First-principles data

## C3Ca3Se in #187, biaxially strained by +2% in the (0001) plane
DFT-HSE06 results
lattice constant a: 4.166 Å
lattice constant c: 9.195 Å
density: 2.826 g/cm³
mean distance to the nearest neighbour: 2.148 Å
shortest distance from C to its first shell of neighbours: 1.327 Å
longest distance from C to its first shell of neighbours: 1.327 Å

## FeB-type HfSi
DFT-r2SCAN results
lattice constant a: 6.860 Å
lattice constant b: 3.771 Å
lattice constant c: 5.222 Å
density: 10.16 g/cm³
mean distance to the nearest neighbour: 2.576 Å
shortest distance from Hf to another atom: 2.700 Å
lab value: a = 6.889, b = 3.772, c = 5.223 Å (diffraction, on the paper's own axes), density 10.27 g/cm³ (FeB type)